## bare bixbyite In2O3(111), reaction In(tfac)2* + Htfac(g) → In(tfac)3* + H* (on O) (tfac = trifluoroacetylacetonate) at a top In atom (originally bonded to 5 O), 1.78 nm² cell
HSE06-D3(BJ)//r2SCAN+rVV10 results
remark: not checked against measurements; a state may be metastable; crowded by its periodic images
reaction energy of the ligand's uptake: -1.24 eV

## cyclo[CH₂CH₂CH₂CH₂CH₂]* → cyclo[CH₂CH₂CH₂CH₂CH]* + H* on N/Ti-terminated TiN(100)
r2SCAN+rVV10//rev-vdW-DF2 results
remark: not checked against measurements
reaction energy (each species adsorbed separately): 0.76 eV

## clean (110) surface of RuAl, surface Al atom (bonded to 6 Ru and 2 Al, and to O of the adsorbate; 0.1 Å above the adsorbate-free surface's top heavy atom) beside intact adsorbed CF3COOH, adsorption density 1.00 nm⁻²
r2SCAN ΔSCF on r2SCAN+rVV10 geometries results
remark: its lab check passed, but had no case like this
core-level Al 2p3/2 binding-energy shift (relative to the substrate's own line): 0.68 eV
initial-state part of the Al 2p3/2 shift (relative to the substrate's own line): 0.75 eV
final-state (screening) part of the Al 2p3/2 shift (relative to the substrate's own line): -0.07 eV

## side-chain bond scission in cyclo[C(C(CH)(CH₂))CCHC(CH₂)CHCH]* to form cyclo[C(C(C)(CH₂))CCHC(CH₂)CHCH]* and H* on Ru(101̄5)
harmonic transition-state theory on optB88-vdW//rev-vdW-DF2 results
remark: the same calculation in rev-vdW-DF2 missed its lab check on barriers
log10 of the forward rate constant in s⁻¹ (200 °C): 4.6
log10 of the forward rate constant in s⁻¹ (300 °C): 6.2
log10 of the forward rate constant in s⁻¹ (400 °C): 7.3
log10 of the backward rate constant in s⁻¹ (300 °C, per site at unit coverages): 3.4

## amorphous SiO2 with 4.1 OH per nm², tricarbonyl(trimethylenemethane)ruthenium adsorbed on a full inhibitor layer of butyltrihydroxysilane (bound by Si(nBu)(OH)3 + H* → SiC4H11O2* + H2O; 2.8 per nm²), 1.45 nm² cell
transition-state theory on optB88-vdW//r2SCAN+rVV10 results
remark: not checked against measurements; one patch of a glass that a learned potential made; the slab has a lower form; with estimated vibrations
Arrhenius activation energy of molecular desorption (250 °C): 0.80 eV
log10 of the rate constant of molecular desorption in s⁻¹ (150 °C): 8.0
log10 of the rate constant of molecular desorption in s⁻¹ (250 °C): 9.9
log10 of the rate constant of molecular desorption in s⁻¹ (350 °C): 11.1

## adsorbate-free Mo (110) facet, C atom (bonded to 3 H and C) of intact adsorbed Si(nPr)Cl3, adsorption density 0.89 nm⁻²
PBEsol ΔSCF on r2SCAN+rVV10 geometries results
remark: not checked against measurements; at best metastable, as a reacted form is lower
core-level C 1s binding-energy shift (relative to C bonded to 3 H and C in gaseous Si(nPr)Cl3, after adding the adsorbate-free surface's work function): -1.31 eV

## zinc-blende Si₀.₅Ge₀.₅, vacancy–boron complex (Va_Si–B_Ge), an ordered alloy, charge 0, spin 1/2, about Cs symmetry, nucleus: Ge with 4 Si at 2.40 to 2.41 Å, 3.95 Å from the atom with the most spin, mean of 2 alike
DD-PBE0 on HSE06 geometries results
net spin on the atom (in its Voronoi cell): 0.034 electrons

## short-circuited Ru(0001)/Hf₀.₅Zr₀.₅O₂(111)/Ru(0001) capacitor with a polar Pca2_1 film, 6 cation planes thick, ordered alloy, hcp Ru strained to fit the film, abrupt single-domain model, polarization counted from cubic fluorite, with 1/4 O added for each outermost cation at its top interface
RPBE on r2SCAN+rVV10 geometries results
remark: not checked against measurements
difference between the polarities in the two interfaces' mean electron barrier (polarized up minus down): -0.06 eV
energy difference between the polarities (polarized up minus down): -0.35 J/m²

## amorphous In-Ga-Zn-O (In:Ga:Zn = 10:1:1), H atom (of a hydroxyl; nearest O at 0.974 and 2.40 Å; its O has In at 2.24 Å (which has 5 O), In at 2.29 Å (6 O), In at 2.34 Å (6 O)) at interstitial H (charge +1; as a hydroxyl; nearest metals In at 2.6 Å, In at 2.7 Å, In at 2.8 Å, Ga at 3.0 Å and In at 3.2 Å)
r2SCAN results
remark: such values missed their lab check, which had only other elements; a learned potential made the glass
quadrupole coupling C_Q of ²H: 0.279 MHz
field-gradient asymmetry η: 0.04

## NbPSe [Immm, orthorhombic], c > b > a
r2SCAN results
lattice constant a: 3.515 Å
lattice constant b: 4.838 Å
lattice constant c: 12.416 Å
experiment: a = 3.462, b = 4.821, c = 12.33 Å (diffraction, on the paper's own axes)

## amorphous In-Ga-Zn-O (In:Ga:Zn = 1:1:2), O atom (bonded to 1 In, 2 Ga and 1 Zn at 1.89 to 2.26 Å), defect-free, melt-quenched sample 2
LAK on r2SCAN geometries results
remark: such values missed their lab check; a learned potential made the glass
quadrupole coupling C_Q of ¹⁷O: 2.93 MHz

## Pca2₁ ZrO₂ with 18.8% Yb on cation sites, compensated by vacancies on 4.69% of O sites, zero stress, single Zr₂₆Yb₆O₆₁ SQS, single domain, axis 1 ∥ long axis, axis 3 ∥ P (fluorite reference)
r2SCAN results
remark: not checked against measurements; the polar phase is strongly distorted; functionals disagree widely
piezoelectric constant d33: 1.4 pm/V
piezoelectric constant d33,f of a clamped film (along c): 0.66 pm/V